compound & symmetry & system & experiment & functional & theoretical Eg [eV] \\
\hline
AlScSr2O6 & Fm-3m & on the lattice of Sr2TiAlO6 & - & HSE06 & 0.00 \\
Al6P3SbAs2 & Cm & on the lattice of Ga6P3SbAs2 & - & r2SCAN & 1.42 \\
BiSb3Se4Te2 & Cm & - & - & optB86b-vdW & 0.42 \\
ordered Rb0.5Na0.5GeH3 & Pm & - & - & LDA & 2.04 \\
Sc6SiGeC2 & Fm-3m & +1.6% biaxial strain in the (001) plane & - & HSE03 & 0.00 \\
Mo2WNbSe8 & Pmm2 & - & - & HSE06+D3(BJ) & 0.00 \\
chalcopyrite magnesium silicon diphosphide & - & +2% uniaxial strain along [110], other dimensions held & unstrained MgSiP2 (chalcopyrite, I-42d): band gap = 2.34 eV (UV-vis-NIR transmittance) & AM05 & 1.24 \\
ScZn2SbO6 & R3 & - & - & DD-RSH-CAM & 5.96 \\
CoZn2MnSe4 & P-42m & -0.75% uniaxial strain along [001] & - & r2SCAN & 0.42 \\
Cd6S3Se2Te & P31m & - & - & HSE06 & 1.51 \\
Ni4PdLa & Cmmm & - & - & HSE06 & 0.00 \\
SrPtH4 & Immm & - & - & DD-RSH-CAM & 3.08 \\